DFT results

DFT-r2SCAN predicts that a Sb-on-Si substitution in orthorhombic ZnSiN₂ (1/8 substitution) has a lattice parameter a of 5.355 angstrom, a lattice constant b of 6.280 angstrom, a c lattice constant of 5.087 angstrom, a mean dopant–neighbour distance over the 4 closest atoms of 2.054 angstrom and a relative change in volume per atom of 4.060 %.
DFT-r2SCAN gives Ni₃Ta (P6₃/mmc, no. 194) a lattice parameter a of 5.089 angstrom and a c lattice constant of 4.272 angstrom.
DFT-r2SCAN predicts that a Mo-on-Ru substitution in AlCuRu (F4̄3m, no. 216) (dopant: Mo, 12.5%) has a lattice parameter a of 5.642 angstrom, a mean dopant–neighbour distance over the 4 closest atoms of 2.398 angstrom and a relative change in volume per atom of 0.748 %.
DFT-r2SCAN predicts that PbIr (Cmcm, no. 63) has a lattice parameter a of 4.147 angstrom, a lattice constant b of 7.187 angstrom, a c lattice constant of 5.665 angstrom, a density of 15.71 g/cc, an average nearest-neighbor distance of 2.782 angstrom and a mean separation ⟨d⟩ between lead and its 6 closest neighbors of 2.782 angstrom.
DFT-r2SCAN gives GaAuSc (P6̄2m, no. 189) a lattice parameter a of 7.315 angstrom and a c lattice constant of 3.534 angstrom.
DFT-r2SCAN predicts that Bi₂SrO₆ (P3̄1m, no. 162) has a lattice parameter a of 5.586 angstrom and a c lattice constant of 5.367 angstrom. Experiment gives it a = 5.541, c = 5.34 Å (diffraction).
DFT-r2SCAN predicts that monoclinic BiBaO₃ (C2/m, no. 12) has a lattice parameter a of 10.65 angstrom, a lattice constant b of 6.156 angstrom, a c lattice constant of 6.214 angstrom, a density of 7.880 g/cc, an average nearest-neighbor distance of 2.262 angstrom and an angle between the a and c axes of the conventional cell of 125.3 °. When it is measured, a = 4.354 Å (perovskite, pseudo-cubic cell parameter of monoclinic crystal, powder x-ray diffraction, on the paper's own axes). When BiBaO3 (orthorhombic) is measured, the density is 7.88 g/cm³.
DFT-r2SCAN predicts that Ir₃HfY₂ (P4/mmm, no. 123) has a lattice parameter a of 3.260 angstrom and a c lattice constant of 10.78 angstrom.
DFT-r2SCAN predicts that a Pb-on-Si substitution in Mn₄V₃Si (R3̄m, no. 166) (1/4 substitution) (remark: doubtful) has a lattice parameter a of 4.069 angstrom, a c lattice constant of 20.09 angstrom, a mean dopant–neighbour distance over the 14 closest atoms of 2.730 angstrom and a relative change in volume per atom of 3.740 %.
HSE06+D3 predicts that BiTeO₃I (P2₁/c, no. 14) has a lattice parameter a of 9.258 angstrom, a lattice constant b of 7.130 angstrom and a c lattice constant of 8.020 angstrom.
DFT-r2SCAN gives a Pt-on-Ir substitution in A15 IrV₃ (dopant: Pt, 25%) a lattice parameter a of 4.763 angstrom, a mean dopant–neighbour distance over the 12 closest atoms of 2.678 angstrom and a relative change in volume per atom of 0.426 %.
DFT-r2SCAN predicts that a Sb-on-Se substitution (site 4 of 4) in LaSe₂ (Pma2, no. 28) (1/16 substitution) has a lattice parameter a of 8.525 angstrom, a lattice constant b of 4.266 angstrom, a c lattice constant of 8.741 angstrom, a mean dopant–neighbour distance over the 2 closest atoms of 2.667 angstrom and a relative change in volume per atom of 0.752 %.
DFT-PBEsol predicts that a Co-on-Ni substitution in SnNi₂Pu₂ (P4/mbm, no. 127) (dopant: Co, 12.5%) (remark: not the ground state; doubtful) has a lattice parameter a of 7.028 angstrom, a c lattice constant of 3.783 angstrom, a mean dopant–neighbour distance over the 9 closest atoms of 2.757 angstrom and a relative change in volume per atom of -0.548 %.
DFT-r2SCAN predicts that Co substituting for Ru in ZrRuIrAl (F-43m) (1 in 8) has a lattice parameter a of 6.279 angstrom, a mean dopant–neighbour distance over the 8 closest atoms of 2.703 angstrom and a relative change in volume per atom of -0.266 %.
DFT-r2SCAN predicts that Co substituting for Pt in PtAu3 (Pmm2) (1 in 8) has a lattice parameter a of 2.901 angstrom, a lattice constant b of 4.782 angstrom, a c lattice constant of 4.867 angstrom, a mean dopant–neighbour distance over the 12 closest atoms of 2.852 angstrom and a relative change in volume per atom of -0.350 %.
DFT-r2SCAN predicts that a Hf-on-Sn substitution in stannite SnZnCu₂Se₄ (1/5 substitution) has a lattice parameter a of 5.695 angstrom, a c lattice constant of 11.38 angstrom, a mean dopant–neighbour distance over the 4 closest atoms of 2.535 angstrom and a relative change in volume per atom of -0.264 %.
DFT-r2SCAN gives Y₄N₂Te₃ (C2/m, no. 12) a lattice parameter a of 14.02 angstrom, a lattice constant b of 4.099 angstrom, a c lattice constant of 10.65 angstrom, a density of 5.370 g/cc, an average nearest-neighbor distance of 2.461 angstrom and an angle between the a and c axes of the conventional cell of 129.3 °.
DFT-r2SCAN gives an Au-on-vanadium substitution (12-fold site) in V₃B₂ (P4/mbm, no. 127) (1/18 substitution) a lattice parameter a of 5.731 angstrom, a c lattice constant of 3.017 angstrom, a mean dopant–neighbour distance over the 12 closest atoms of 2.559 angstrom and a relative change in volume per atom of 1.433 %.
DFT-r2SCAN predicts that an Al-on-Ga substitution (site 4 of 8) in ordered GaAs₀.₅Sb₀.₅ (Cm, no. 8) (1/24 substitution) has a lattice parameter a of 7.235 angstrom, a lattice constant b of 4.181 angstrom, a c lattice constant of 27.43 angstrom, a mean dopant–neighbour distance over the 4 closest atoms of 2.571 angstrom and a relative change in volume per atom of 0.090 %.
DFT-r2SCAN gives a Ga-on-Zn substitution (site 4 of 4) in Zn₆SSe₅ (R3, no. 146) (1/24 substitution) a lattice parameter a of 6.893 angstrom, a c lattice constant of 19.61 angstrom, a mean dopant–neighbour distance over the 4 closest atoms of 2.553 angstrom and a relative change in volume per atom of 0.978 %.
DFT-r2SCAN gives W substituting for Sn in RuSn2 (I4/mcm) (25% W) a lattice parameter a of 6.229 angstrom, a c lattice constant of 5.784 angstrom, a mean dopant–neighbour distance over the 15 closest atoms of 3.192 angstrom and a relative change in volume per atom of -4.480 %.
DFT-HSE06 gives Bi substituting for Mg in orthorhombic MgGeN2 (Pna21) (1 in 8) a lattice parameter a of 5.533 angstrom, a lattice constant b of 6.703 angstrom, a c lattice constant of 5.249 angstrom, a mean dopant–neighbour distance over the 4 closest atoms of 2.448 angstrom and a relative change in volume per atom of 4.032 %.
DFT-r2SCAN gives HgNiF₆ (R3̄, no. 148) a lattice parameter a of 4.985 angstrom and a c lattice constant of 13.98 angstrom.
DFT-r2SCAN gives a Bi-on-Te substitution (site 1 of 2) in Zn₃Mg₃Se₄Te₂ (P3m1, no. 156) (1/6 substitution) a lattice parameter a of 4.208 angstrom, a c lattice constant of 20.86 angstrom, a mean dopant–neighbour distance over the 4 closest atoms of 2.706 angstrom and a relative change in volume per atom of 0.377 %.